Calculated properties

Crystal; Space group; Case; Theory; Remark; Volume [Å3/atom]; observed
ErNbO4; #119; -; DFT-PBEsol; -; 14.4; -
L12 FePd3; #221; -; DFT-PBE; -; 14.7; -
HfZr2CrF12; #166; +1.2% isotropic strain within the (0001) plane; DFT-PBEsol; -; 17.9; -
CdZnO2; #160; +2% isotropic strain within the (0001) plane; PBE+D3(BJ); -; 14.4; -
wurtzite BP; -; -; DFT-PBE; -; 11.7; BP (F-43m): volume 11.68 Å³/atom (diffraction)
In2CN; #166; -; RPBE; -; 13.9; -
MoSb; #221; -; DFT-r2SCAN; -; 18.0; -
Pt8GeSi7; #6; -; SevenNet-l3i5 (machine-learned potential); -; 15.6; -
CaCdZn10; P6/mmm; +2.4% uniaxial strain along [11-20]; DFT-r2SCAN; -; 16.8; -
Sn4GeSi3; #25; -; GFN1-xTB (tight binding); -; 27.5; -
CdZrO3; #161; -0.5% isotropic strain within the (10-10) plane; MACE-MPA-0+D3(BJ) (machine-learned potential); -; 13.2; -
Ta3VO10; #6; at a pressure of 20 GPa; DFT-PBEsol; -; 12.3; -
GeBi3SbTe7; #156; ε_[11-20] = -1.2%, uniaxial; rev-vdW-DF2; -; 32.8; -
BaSrTi2O6; #8; -1.5% isotropic strain within the (001) plane; rigid-ion Morse (force field); doubtful; 12.3; -
Bi2RuAlO6; #123; at a pressure of 8 GPa; DFT-PBE; -; 11.4; -
CeZr3; #221; -; MACE-MPA-0 (machine-learned potential); -; 24.4; -